Q: What does SevenNet-l3i5 (machine-learned potential) give for S substituting for Cl (site 2 of 2) in Ca6As2Cl3Br3 in P-4m2 (1 in 6)?
A: The substitution energy is 1.44 eV.

Q: What does SCC-DFTB+LJ (tight binding) give for rhombohedral carbon in R3̄m?
A: The calculated E_gap (HOMO-LUMO) is 0.096 eV.

Task: estimate the vdW-DF-cx result for the (100) surface of ZrPtGe2 in Pmn21 (8.2 Å film).
Answer: E_vac − E_F 4.24 eV

Q: What does r2SCAN give for the As_C defect (site 2 of 5) in monoclinic C₅Si₃Ta₂ in Cm (1 out of 15) (remark: doubtful: it includes the strain energy of another functional's geometry)?
A: The substitution energy is 0.34 eV.

Task: estimate the r2SCAN result for orthorhombic calcium zirconium trioxide in Imma.
Answer: volume 13.1 Å³/atom
In experiments on CaZrO3 (Pm-3m), the volume is 12.99 Å³/atom (diffraction).

Q: What does PBEsol give for a (112̄0)-oriented trigonal AlInNSb surface in P3m1 (t_film = 9.7 Å)?
A: The specific surface energy is 0.20 J/m2.

Task: estimate the LDA result for a (0 0 1)-oriented marcasite iron ditelluride surface (t_film = 11.5 Å) (remark: doubtful).
Answer: specific surface energy 1.25 J/m2

Q: What does SevenNet-l3i5 (machine-learned potential) give for trigonal In₃PSb₂ in P3m1?
A: The formation energy is -0.12 eV/atom.